* ZnCdGeO4 (I2_12_12_1): DD-RSH-CAM calculated widest gap near the Fermi level 4.639 eV, calculated gap between filled and empty levels 4.639 eV
* wurtzite-stannite Cu2MgSiS4, Pt substituting for Cu, dopant: Pt, 12.5%: optB88-vdW calculated widest gap near the Fermi level 1.766 eV, calculated gap between filled and empty levels 0.128 eV [measured: undoped Cu2MgSiS4 (Pmn21): band gap 3.2 eV (powder, UV/Vis/NIR diffuse reflectance)]
* TlScTe2 (R-3m), Br substituting for Te, on 1 of 14 sublattice sites: HSE calculated widest gap near the Fermi level 0.886 eV, calculated gap between filled and empty levels 0.000 eV
* BiAuRb2 (Cmcm): HSE calculated widest gap near the Fermi level 1.271 eV, calculated gap between filled and empty levels 1.271 eV
* CsRb2IrO4 (I-4m2), neutral O vacancy, 32-atom cell: HISS (remark: doubtful) calculated widest gap near the Fermi level 0.716 eV, net spin moment of the cell 8 μB
* epsilon-InSe (P-6m2), Zn substituting for Se (site 1 of 2), 1 in 16: r2SCAN+D3(BJ)-ATM calculated widest gap near the Fermi level 0.305 eV, calculated gap between filled and empty levels 0.000 eV [measured: undoped InSe (P-6m2): band gap 1.31 eV (4 K, near-band-edge photoluminescence peak)]
* Ge6SSeTe4 (P3m1), Sn substituting for Ge (site 3 of 6), dopant: Sn, 4.17%: r2SCANh calculated widest gap near the Fermi level 0.703 eV, calculated gap between filled and empty levels 0.703 eV
* ordered Sn0.2Si0.8 (Imma), neutral Si vacancy (site 4 of 4), 50-site supercell: HSE calculated widest gap near the Fermi level 0.288 eV, calculated gap between filled and empty levels 0.000 eV
* ordered Mg0.25Hg0.25Zn0.5Te (I-4): GGA-PBEsol calculated widest gap near the Fermi level 0.826 eV, calculated gap between filled and empty levels 0.826 eV
* LiK2BO3 (P1), P substituting for O (site 3 of 3), on 1 of 18 sublattice sites: BLYP calculated widest gap near the Fermi level 2.240 eV, calculated gap between filled and empty levels 0.896 eV
* AlInMg3O6 (R3m), neutral native Mg interstitial, 33-site supercell: HSE12s calculated widest gap near the Fermi level 1.902 eV, calculated gap between filled and empty levels 1.075 eV
* InTl2ScBr6 (R3), neutral Tl vacancy (site 2 of 2), 30-site supercell: GGA-PBEsol (remark: doubtful: the moment doesn't fit the electron count, so bands are partly filled on this k-mesh) calculated widest gap near the Fermi level 1.600 eV, calculated gap between filled and empty levels 0.000 eV
* perovskite SnCdO3, Se substituting for O (3-fold site), dopant: Se, 4.17%: HSE calculated widest gap near the Fermi level 1.653 eV, calculated gap between filled and empty levels 1.653 eV [measured: undoped SnCdO3 (Pnma): optical gap 3.0 eV (at an unstated temperature)]
* MoCo2Si3 (R3m), Ge substituting for Si (site 1 of 3), on 1 of 12 sublattice sites: sX-LDA calculated widest gap near the Fermi level 0.317 eV, calculated gap between filled and empty levels 0.317 eV
* HgCu2SiS4 (Pmn2_1), Te substituting for S (site 3 of 3), on 1 of 16 sublattice sites: BEEF-vdW calculated widest gap near the Fermi level 0.614 eV, calculated gap between filled and empty levels 0.614 eV
* geikielite (TiMgO3) (R-3), Ga substituting for Mg, on 1 of 8 sublattice sites: HSE calculated widest gap near the Fermi level 4.641 eV, calculated gap between filled and empty levels 0.188 eV, net spin moment of the cell 1 μB, largest spin moment on one atom 0.127 μB [measured: undoped TiMgO3 (R-3): band gap 3.7 eV (298 K)]
* AuLiP2 (Cc), Zn substituting for Au, on 1 of 10 sublattice sites: HSE calculated widest gap near the Fermi level 0.574 eV, calculated gap between filled and empty levels 0.000 eV
* GaBPAs (R3m), Si substituting for Ga, under -1.2% of biaxial strain in the (0001) plane (on the ordered crystal's own axes), 1 in 7: HSE calculated widest gap near the Fermi level 1.157 eV, calculated gap between filled and empty levels 0.000 eV
* SrO2 (Cmcm): PBE0 calculated widest gap near the Fermi level 5.187 eV, calculated gap between filled and empty levels 5.187 eV
* ordered BaS0.2Se0.8 (Immm): r2SCAN0 calculated widest gap near the Fermi level 3.829 eV, calculated gap between filled and empty levels 3.829 eV
* ordered In0.625Ga0.375Te0.125Se0.875 (P3m1): HISS calculated widest gap near the Fermi level 0.992 eV, calculated gap between filled and empty levels 0.992 eV
* GeSi7 (P1): LDA calculated widest gap near the Fermi level 0.445 eV, calculated gap between filled and empty levels 0.445 eV
* AlCr3Mn2S8 (R-3m): r2SCAN+rVV10 calculated widest gap near the Fermi level 0.966 eV, calculated gap between filled and empty levels 0.966 eV
* ZrPbSc2O6 (R3), neutral native Pb interstitial, 30-site supercell: LDA calculated widest gap near the Fermi level 0.752 eV, calculated gap between filled and empty levels 0.446 eV